{"compound": "AlAgSSe", "space_group": "#9", "system": "(010) facet, 12.5 Å thick layer", "method": "PBE", "calculated band gap [eV]": 1.69}
{"compound": "argutite (germania)", "method": "HSEsol", "calculated band gap [eV]": 3.36, "experiment": "band gap = 4.68 eV (rutile)"}
{"compound": "TiPbCl3I3", "space_group": "#143", "system": "nanosheet, 2L", "method": "LDA", "calculated band gap [eV]": 1.10}
{"compound": "ordered In0.5Ga0.5P", "space_group": "#156", "system": "(11-20) facet, 10.0 Å thick layer", "method": "PBEsol+D3", "calculated band gap [eV]": 1.43, "experiment": "bulk In0.5Ga0.5P (alloy, F-43m): band gap = 1.92 eV (298 K, totally disordered alloy, near 1:1 Ga:In)"}
{"compound": "CsCl-type cesium auride", "space_group": "#221", "system": "(110) facet, 9.3 Å thick layer", "method": "PBE", "calculated band gap [eV]": 1.45, "experiment": "bulk CsAu (Pm-3m): optical gap = 2.6 eV (optical absorption)"}
{"compound": "Ti2VMoN2", "space_group": "Imm2", "method": "LDA", "calculated band gap [eV]": 0.00}
{"compound": "Al2PAs", "space_group": "Pmn21", "method": "PBEsol", "calculated band gap [eV]": 1.55}
{"compound": "CuSb2GaSe5", "space_group": "#156", "system": "nanosheet, 2L", "method": "LDA", "calculated band gap [eV]": 0.00}
{"compound": "germanium monosulfide", "system": "nanosheet", "method": "HSE06@PBE", "calculated band gap [eV]": 2.34}
{"compound": "ThCr2Si2-type BaPd2As2", "space_group": "I4/mmm", "system": "(100) surface, 6.8 Å film", "method": "PW91", "calculated band gap [eV]": 0.00, "experiment": "bulk BaPd2As2 (I4/mmm): band gap = 0 eV (a metal, no gap)"}
{"compound": "ordered BiSbSe0.5Te2.5", "space_group": "#12", "system": "nanosheet, 2L", "method": "HSE06@PBE", "calculated band gap [eV]": 0.77}
{"compound": "ordered Cd0.5Zn0.125Hg0.375Se", "space_group": "#8", "method": "HSE06", "calculated band gap [eV]": 0.80}
{"compound": "NaKHCl", "space_group": "I-4m2", "method": "PBE", "calculated band gap [eV]": 3.76}
{"compound": "zinc blende gallium(III) arsenide", "space_group": "#216", "system": "(110) facet, 10.0 Å thick layer", "method": "r2SCAN", "calculated band gap [eV]": 1.04, "experiment": "bulk GaAs (zincblende, F-43m): band gap = 1.4 eV"}
{"compound": "Al3In3Sb2PAs3", "space_group": "#157", "method": "HSE06", "calculated band gap [eV]": 1.24}
{"compound": "AlTi2Si2Ge", "space_group": "#5", "method": "PBEsol", "calculated band gap [eV]": 0.00}
{"compound": "SnHfSi2O8", "space_group": "#119", "method": "SCAN", "calculated band gap [eV]": 3.57}
{"compound": "Ni2GeSi", "space_group": "Pmc21", "system": "(010) surface, 11.5 Å film", "method": "RPBE", "calculated band gap [eV]": 0.00}
{"compound": "magnesium metastannate", "space_group": "#12", "method": "HSE06@PBE", "calculated band gap [eV]": 3.41, "experiment": "MgSnO3 (phase not stated): optical gap = 3.38 eV (film, direct allowed, spray-deposited from 1:1 Mg:Sn solution, annealed at 500 C, Tauc plot)"}
{"compound": "zinc(II) oxide", "system": "slab model of the (10-10) surface, approx. thickness 11 Å, Cd instead of the outermost Zn", "method": "PBE", "calculated band gap [eV]": 0.37}
{"compound": "YCN", "space_group": "#12", "system": "(010) facet, 7.4 Å thick layer", "method": "HSE06", "calculated band gap [eV]": 1.04}
{"compound": "AgCaP", "space_group": "#189", "method": "PBEsol", "calculated band gap [eV]": 0.00}
{"compound": "Pb", "system": "(0001) film, about 12 Å thick, with Cd for the outermost Pb", "method": "PBE", "calculated band gap [eV]": 0.00}
{"compound": "Sc5InYN7", "space_group": "#8", "method": "BLYP", "calculated band gap [eV]": 0.53}